Simulation summary

* K2TaNbO6 (P4/mmm): PBE calculated bandgap 1.80 eV; vs observed: KTa0.5Nb0.5O3 (alloy): band gap = 3.6 eV
* cubic magnesium oxide (MgO) (Fm-3m), under 6 GPa: PBE+D3 calculated bandgap 5.08 eV; vs observed: MgO (Fm-3m) at ambient pressure: band gap = 7.8 eV (direct)
* hcp platinum (P6_3/mmc), (0001) in-plane biaxial strain of +3%: PBE calculated bandgap 0.00 eV; vs observed: unstrained Pt (Fm-3m): band gap = 0 eV (a metal, no gap)
* rhombohedral Ga4InAs5 (R3m): revPBE (remark: doubtful: so small a gap may close between the k-points) calculated bandgap 0.10 eV; vs observed: Ga0.8In0.2As (alloy, F-43m): band gap = 1.13 eV (film, 300 K, direct; epitaxial single crystal on (100) GaAs, n = 1e17-1e18 cm-3, electroreflectance)
* rhombohedral AlBiO3 (R3m), (0001) in-plane biaxial strain of -3%: HSE06@PBE calculated bandgap 3.95 eV
* orthorhombic TaBiSr2O6 (Amm2), (010) in-plane biaxial strain of -2%: PBE calculated bandgap 1.45 eV
* trigonal Zn2SSe (P3m1), +1.5% (0001) biaxial strain, out-of-plane dimension fixed: HSE06@PBE calculated bandgap 2.69 eV
* Ga3As2Sb (Imm2), -3% biaxial strain in the (100) plane: HSE06@PBE calculated bandgap 0.87 eV
* In2PAs (P-4m2), at 4 GPa: RPBE calculated bandgap 0.27 eV
* orthorhombic MoWN2 (Pmc2_1), (010) in-plane biaxial strain of -0.8%: WC calculated bandgap 0.00 eV
* orthorhombic Cd3Se2Te (Cmc2_1), +2% (010) biaxial strain, out-of-plane dimension fixed: HSE06@PBE calculated bandgap 0.97 eV
* monoclinic Zr5Hf2CN6 (Cm), +2.4% (001) biaxial strain, out-of-plane dimension fixed: PBE calculated bandgap 0.00 eV
* cubic barium stannate: HSE06 calculated bandgap 2.57 eV; vs observed: band gap = 2.97 eV (cubic perovskite, single crystal, 300 K, STEM-EELS)
* orthorhombic AlGa4As5 (Imm2): revPBE+D3(BJ) calculated bandgap 0.76 eV; vs observed: Al0.2Ga0.8As (alloy, F-43m): band gap = 1.76 eV (film, low temperature, -400 mV bias, photocurrent onset)
* tungsten diselenide (WSe2), nanosheet, both in-plane lattice constants changed by +4%: PBE calculated bandgap 1.19 eV
* monoclinic AlGa3O6 (Cm), under uniaxial strain of +3% in the [001] direction: PBE0@PBE calculated bandgap 5.12 eV; vs observed: Al0.5Ga1.5O3 (alloy, monoclinic beta, C2/m): band gap = 5.15 eV (film, XPS energy loss onset)